Calculated properties

1. NaMoSO (R3m, rhombohedral), biaxially strained by +1% in the (0001) plane: r²SCAN near-Fermi-level density of states (DOS, window half-width ≈ 0.2 eV) 0.408 states/eV per atom, mean Fermi velocity ⟨v_F⟩ 4.629 10⁵ m/s, energy difference ΔE with respect to the unstrained lattice 1.820 meV/atom, half-trace of the in-plane stress tensor (compression negative) 2.100 GPa
2. HfZrSi2O8 (I-4m2, tetragonal): PBE (remark: without LO-TO splitting) maximum zone-center phonon frequency (no LO-TO splitting) 980 cm^-1; vs measured: HfZrSi2O8 (alloy, I41/amd): highest zone-centre phonon = 1014 cm⁻¹ (Raman spectroscopy)
3. Tl2Pb2CuO6 (I4/mmm, tetragonal), external pressure of 5 GPa: LDA near-Fermi-level density of states (DOS, window half-width ≈ 0.4 eV) 0.110 states/eV per atom
4. CsPbI2Br (Pmmm, orthorhombic), P21/m starting geometry: revPBE (remark: doubtful: it includes the strain energy of another functional's geometry) energy relative to the Pmmm phase -0.07 meV/atom
5. YSc4N5 (R-3m, rhombohedral): PET-OMAD-S (machine-learned potential) (remark: without LO-TO splitting) maximum zone-center phonon frequency (no LO-TO splitting) 643 cm^-1
6. NaMgHBr2 (Pmmm), at 1.5 GPa: GW (G₀W₀@PBE) calculated E_g (direct) 6.132 eV
7. Ta6AsP5 (P-62m, hexagonal): PET-OMat-S (machine-learned potential) atomic volume 16.1 Å^3/atom
8. AgB3P3 (Pm, monoclinic): PBE unit-cell parameter a 5.630 Å, cell length b 4.295 Å, lattice parameter c 5.641 Å, ρ_calc 3.267 g/cm³, average nearest-neighbour interatomic distance 1.848 Å, lattice angle β of the conventional cell 119.7 degrees
9. Sr2HfMnO6 (P4/mmm), started as P4/mmm: PET-OMat-S (machine-learned potential) (remark: not the ground state) atomic volume 13.1 Å^3/atom
10. Sc4AlN5 (R-3m, rhombohedral): MACE-MPA-0 (machine-learned potential) isotropic shear modulus μ (Hill approximation) 150.7 GPa, E_Hill 364.4 GPa, stiffness matrix element C11 423.9 GPa, stiffness matrix element C12 117.3 GPa, stiffness matrix element C13 84.62 GPa, stiffness matrix element C33 457.6 GPa
11. NbTiSiGe (Pmmm, orthorhombic): PBEsol near-Fermi-level density of states (DOS, window half-width ≈ 0.2 eV) 0.596 states/eV per atom, mean Fermi velocity ⟨v_F⟩ 4.641 10⁵ m/s
12. Ni2GaSb (Pmn21): TPSS near-Fermi-level density of states (DOS, window half-width ≈ 0.2 eV) 0.310 states/eV per atom
13. Cd3ZnSeTe3 (R3m, rhombohedral): Stillinger-Weber (force field) isotropic shear modulus μ (Hill approximation) 22.14 GPa, E_Hill 57.56 GPa, stiffness matrix element C11 82.41 GPa, stiffness matrix element C12 34.04 GPa, stiffness matrix element C13 29.86 GPa, stiffness matrix element C33 79.61 GPa
14. Ge5Si9 (R3m, rhombohedral), biaxially strained by -1.5% in the (0001) plane: MACE-MPA-0 (machine-learned potential) atomic volume 20.9 Å^3/atom
15. Zn5SeTe4 (C2/m, monoclinic): PET-OMAD-S (machine-learned potential) atomic volume 21.9 Å^3/atom
16. CuF2 (Pbca, orthorhombic), -1% uniaxial strain parallel to [100]: r2SCAN+D3(BJ) largest local spin magnetic moment μ_spin 0.742 μ_B, energy difference ΔE with respect to the unstrained lattice 0.281 meV/atom, uniaxial stress (+ tensile, − compressive) -0.806 GPa; vs measured: CuF2 (P21/c): ordered moment = 0.75 μB (for Cu, at 1.9 K, by neutron diffraction, on a powder)
17. In3Te4 (R-3m), +1.6% biaxial strain in the (0001) plane: PBE+D3(BJ) atomic volume 30.6 Å^3/atom
18. ThSi (Pm-3m, cubic): PBEsol atomic volume 23.1 Å^3/atom; vs measured: ThSi (Pnma): volume = 24.08 Å³/atom (diffraction)
19. CoNiCu2 (P3m1, trigonal), biaxially strained by -2.4% in the (0001) plane: PBEsol atomic volume 10.5 Å^3/atom
20. Sr2MgBiO6 (Fm-3m, cubic): LDA heat of formation -2.32 eV atom⁻¹
21. FeCoB2 (Pmn2_1, orthorhombic): r2SCAN+rVV10 near-Fermi-level density of states (DOS, window half-width ≈ 0.2 eV) 0.446 states/eV per atom, spin polarization near the Fermi level -51.88 %, largest local spin magnetic moment μ_spin 1.853 μ_B
22. CdMnTe2 (P4/mmm, tetragonal): SevenNet-l3i5 (machine-learned potential) (remark: not the ground state) Debye characteristic temperature from elastic data 205.0 K
23. Li2TaNbO6 (R-3, rhombohedral), biaxially strained by +2.4% in the (0001) plane: PBEsol electron effective mass m* 0.59 mₑ
24. Ta (Im-3m, cubic), +2.4% uniaxial strain parallel to [110]: PBEsol near-Fermi-level density of states (DOS, window half-width ≈ 0.2 eV) 1.367 states/eV per atom, mean Fermi velocity ⟨v_F⟩ 5.798 10⁵ m/s
25. HfSnO4 (P2/c, monoclinic), biaxially strained by -3.6% in the (010) plane: SevenNet-l3i5 (machine-learned potential) atomic volume 13.8 Å^3/atom
26. Ta2Ir3Pt3B2 (P4mm): PBEsol near-Fermi-level density of states (DOS, window half-width ≈ 0.2 eV) 0.365 states/eV per atom
27. GaAlPSb (R3m, rhombohedral), biaxially strained by -3% in the (10-10) plane: HSE06 (remark: doubtful: the step to a band edge, which was taken from another method's bands, may not hold here) calculated E_g (direct) 0.820 eV
28. HfZr3O8 (P1), -4.5% biaxial strain in the (001) plane: PBEsol calculated band gap E_g 3.97 eV
29. TiSnTaS6, two-dimensional crystal, strained +1.2% along both in-plane axes: PBEsol (remark: doubtful) E_vac − E_F 5.72 eV
30. NbGaBi (Cc): LDA (remark: doubtful: it includes the strain energy of another functional's geometry) heat of formation 0.00 eV atom⁻¹
31. matlockite-type BaFCl, biaxially strained by +2.4% in the (001) plane: PBE unit-cell parameter a 4.533 Å, lattice parameter c 7.127 Å, ρ_calc 4.349 g/cm³, average nearest-neighbour interatomic distance 2.854 Å, min. Ba–1NN distance 2.684 Å, longest Ba–X distance (X = first-shell neighbor) 2.684 Å; vs measured: unstrained BaFCl (tetragonal, P4/nmm): density = 4.51 g/cm³ (291 K); unstrained BaFCl (PbFCl type, P4/nmm): a = 4.394 Å
32. W2MoCrN4 (P-3m1, trigonal), -1% uniaxial strain parallel to [0001]: PBEsol (remark: doubtful) atomic volume 9.4 Å^3/atom